With DFT-r2SCAN, we obtain for monoclinic AgNiCoO$_4$ [P2/m, monoclinic] a ΔE$_f$ of -0.96 eV/atom.
With DFT-HSE06, we obtain for monoclinic KAuS [C2/m, monoclinic] a calculated VBM–CBM gap of 2.59 eV.
Calculations on ullmannite-type IrSbS with QSGW yield a smallest direct gap from quasiparticle self-consistent GW of 2.34 eV.
With DFT-PBEsol, we obtain for tetragonal Sc$_3$Rh$_4$Al [P4/mmm, tetragonal] a ΔE$_f$ of -1.02 eV/atom.
With DFT-r2SCAN, we obtain for rhombohedral Ca$_2$N [R-3m, rhombohedral] a cell volume per atom of 23.9 Å3/atom. When it is measured, the volume is 24.02 Å³/atom (298 K, diffraction).
With DFT-HSE06, we obtain for monoclinic B$_{17}$O$_{21}$N$_3$ [C2, monoclinic] a ΔE$_f$ of -2.29 eV/atom.
Calculations on trigonal Ag$_3$Ir$_7$S$_{12}$ [P-31m, trigonal] (ISPIN = 1) with DFT-HSE06 yield a theoretical density of 8.17 g/cm³.
Calculations on orthorhombic Fe$_2$Al$_2$Sb$_2$O$_9$ [Pbam, orthorhombic] with r2SCAN+U yield a bulk modulus B of 111 GPa.
Calculations on orthorhombic ordered Hf$_{0.5}$Zr$_{0.5}$O$_2$ [Pmma, orthorhombic] (temperature: 300) with DFT-r2SCAN yield a c-axis phonon thermal conductivity κ$_{ph}$ at T = 300 K (Boltzmann transport equation, r²SCAN meta-GGA) of 6.28 W/(m·K).
Calculations on trigonal NaLiB$_2$C$_2$ [P-3m1, trigonal] with DFT-r2SCAN yield a ΔE$_f$ of -0.28 eV/atom.
Calculations on the (10-11) surface of KNa11Al4F24 [R3] with DFT-r2SCAN yield a surface energy σ of 0.58 J/m².
Calculations on K2HfSi3O9·H2O [P212121] with DFT-r2SCAN yield a net magnetic moment μ of 0.00 μ_B/atom.
With PBEsol, with HSE06's band energies, we obtain for Rb3Au2Br [I4/mmm] a hole mobility perpendicular to the c axis in a tetragonal, trigonal or hexagonal crystal of 8 cm² V⁻¹ s⁻¹.
Calculations on tetragonal BaLa$_2$S$_2$F$_4$ [I4/mmm, tetragonal] with DFT-r2SCAN yield a theoretical density of 5.34 g/cm³, a decomposition energy (negative if stable) of 33 meV atom⁻¹ and an energy of cohesion of 5.80 eV/atom.
With r2SCAN+U with independent particles and HSE06's gap, we obtain for triclinic VWO$_4$ [P-1, triclinic] (gap: HSE06, wavelength: 633, thickness: 200) a polarization anisotropy of the absorption onset of 0.15 eV, a linear absorption coefficient at a wavelength of 633 nm of 12.07 per μm, a photovoltaic efficiency limit for an absorber thickness of 200 nm of 27.6 % and an independent-particle electronic dielectric constant of 6.78.
Calculations on triclinic Fe$_3$NiP$_{10}$S$_2$ [P-1, triclinic] with DFT-PBEsol yield a bulk modulus B of 158 GPa.
Calculations on NdRhSn [P-62m] with DFT-r2SCAN yield a theoretical density of 9.11 g/cm³, a decomposition energy (negative if stable) of -59 meV atom⁻¹ and a DOS at the Fermi level of 0.79 per eV per atom.
Calculations on trigonal Ni$_2$Be$_2$P [P3m1, trigonal] with DFT-r2SCAN yield a minimum over directions of the r2SCAN phonon-limited resistivity ρ at 300 K of 8.30 μΩ·cm, a ratio of the largest to the smallest principal resistivity calculated with r2SCAN of 1.09, a r2SCAN electron-phonon resistivity at 77 K in the Ziman approximation of 0.67 μΩ·cm, a phonon-limited TCR at 300 K of 0.427 % per K, a Drude relaxation time at 300 K (r2SCAN) of 20.5 fs and a Drude plasma frequency calculated with r2SCAN of 5.28 eV.
Calculations on trigonal TeSe [P3$_2$21, trigonal] with r2SCAN+D4 yield a ΔE$_f$ of -0.01 eV/atom.
With phonons at Γ and the response to a field (r2SCAN), we obtain for K3Sb7O9S3 [P63] a total (electronic + ionic) dielectric constant passed to AMSET of 17.3 and an effective PO phonon energy ħω_PO of 23 meV.
With a fit to the RPA's screening (on r2SCAN's bands), we obtain for B4O5N3H7 [P21] a screening parameter μ of 1.36 Å⁻¹.
With DFT-r2SCAN, we obtain for spinel CdAl$_2$O$_4$ (311) (remark: may be polar) a surface energy σ of 1.47 J/m².
With DFT-HSE06, we obtain for hexagonal Zn$_4$H$_2$SCl$_4$ [P6$_3$mc, hexagonal] a net magnetic moment μ of 0.00 μ_B/atom.
With r2SCAN+rVV10, we obtain for delafossite AgScO$_2$ [R-3m, rhombohedral] a net magnetic moment μ of 0.00 μ_B/atom.
Calculations on zinc-blende BeSe (temperature: 300, mass of: Be, mass: 1.0) with Boltzmann equation in r2SCAN+rVV10, with Be's mass set to 1 yield a Tr(κ$_{ph}$)/3 at T = 300 K from the phonon Boltzmann equation at the r2SCAN level, with one atomic species assigned a different mass of 135.69 W/(m·K), a r2SCAN Boltzmann-transport lattice thermal conductivity κ$_l$ along the best-conducting direction at 300 K after mass substitution on one element of 135.69 W/(m·K), a smallest principal component of the lattice thermal conductivity tensor at 300 K from the Boltzmann transport equation with r²SCAN and a modified mass for one element of 135.69 W/(m·K), a κ$_L$,max/κ$_L$,min at 300 K (r²SCAN, BTE, mass of one element modified) of 1.00, an isotopically pure average lattice thermal conductivity at 300 K (r2SCAN, BTE, one element's mass changed) of 806.37 W/(m·K) and a mean fractional linewidth ⟨Γ/ω⟩ at T = 300 K from the phonon BTE (r2SCAN, one element assigned a different mass) of 0.07 %.
With r2SCAN+U, we obtain for CuWO4 [P-1] (remark: the magnetic order is undecided) a maximum local magnetic moment of 0.78 μ_B, a saturation magnetic polarisation J$_s$ of 0.14 T and an energy change from FM to the most stable non-FM ordering of 0.0 meV per magnetic atom. In the lab, CuWO4 (triclinic cuproscheelite, P-1) shows an ordered moment of 0.67 μB (for Cu).
Calculations on triclinic Ca$_2$SnSiO$_4$IBr [P-1, triclinic] with r2SCAN+rVV10 yield a bulk modulus B of 34 GPa.
Calculations on Na4YSb3Se8 [R-3m] with DFT-r2SCAN yield an ε(0) of 105.4.
Calculations on zinc-blende AlAs [F-43m] (temperature: 300) with DFT-HSE06 yield a HSE06 BTE lattice thermal conductivity κ$_L$ in the best-conducting direction at 300 K of 97.91 W/(m·K), an isotopically pure mean κ$_L$ at 300 K (HSE06, BTE) of 97.91 W/(m·K), a 4ph share of the total scattering rate of heat-carrying phonons at 300 K (HSE06 phonon BTE) of 17.1 %, a phonon mean free path at which the normalized cumulative κ$_L$ reaches 0.5 (BTE with HSE06, T = 300 K) of 377.1 nm, a lattice thermal conductivity κ$_a$ at 300 K (Boltzmann transport, HSE06 hybrid functional) of 97.91 W/(m·K) and a κ$_L$ along b at 300 K (BTE, HSE06) of 97.91 W/(m·K). When it is measured, the thermal conductivity is 0.8 W/(cm K) (300 K).
With DFT-HSE06, we obtain for triclinic KCaVO$_4$ [P-1, triclinic] a calculated VBM–CBM gap of 5.56 eV.
Calculations on cubic K$_6$ThB$_{48}$ [Pm-3m, cubic] with DFT-r2SCAN yield a net magnetic moment μ of 0.00 μ_B/atom.
With phonons at Γ and the response to a field (r2SCAN+rVV10), we obtain for α-As$_2$Te$_3$ (temperature: 300, carriers: holes, doping: 19) a total (electronic + ionic) dielectric constant passed to AMSET of 90.3 and an effective PO phonon energy ħω_PO of 16 meV.